RPBE+D3 run on wurtzite aluminum arsenide (remark: without LO-TO splitting) finished: highest zone-center phonon frequency = 362 cm⁻¹ [expt.: AlAs (zinc blende, F-43m): highest zone-centre phonon = 363 cm⁻¹ (Raman)]
GGA-PBE run on CdTi2 in I4/mmm (remark: without LO-TO splitting) finished: highest zone-center phonon frequency = 265 cm⁻¹
PBE+D3(BJ) run on Se in P3121, +1% biaxial strain in the (0001) plane (remark: without LO-TO splitting) finished: highest zone-center phonon frequency = 205 cm⁻¹ [expt.: unstrained Se (trigonal, P3121): highest zone-centre phonon = 29.5 meV (A1 mode, Raman)]
GGA-PBEsol run on Zr2SrBaO6 in R3m (remark: without LO-TO splitting) finished: highest zone-center phonon frequency = 821 cm⁻¹
PET-OMAD-S+D3(BJ) (machine-learned potential) run on AlInCu2O4 in P-3m1, +2% biaxial strain parallel to (10-10) (remark: without LO-TO splitting) finished: highest zone-center phonon frequency = 716 cm⁻¹
MACE-MPA-0 (machine-learned potential) run on Sn2Cu2CeLa in P-3m1 (remark: without LO-TO splitting) finished: highest zone-center phonon frequency = 171 cm⁻¹
GGA-PBEsol run on rhombohedral antimony in R-3m, -1% biaxial strain parallel to (0001) (remark: without LO-TO splitting) finished: highest zone-center phonon frequency = 138 cm⁻¹ [expt.: unstrained Sb (R-3m): highest zone-centre phonon = 155.8 cm⁻¹ (single crystal, 7 K, femtosecond pump-probe reflectivity)]
r²SCAN run on Be2Ta in Fd-3m, at 3 GPa (remark: without LO-TO splitting) finished: highest zone-center phonon frequency = 671 cm⁻¹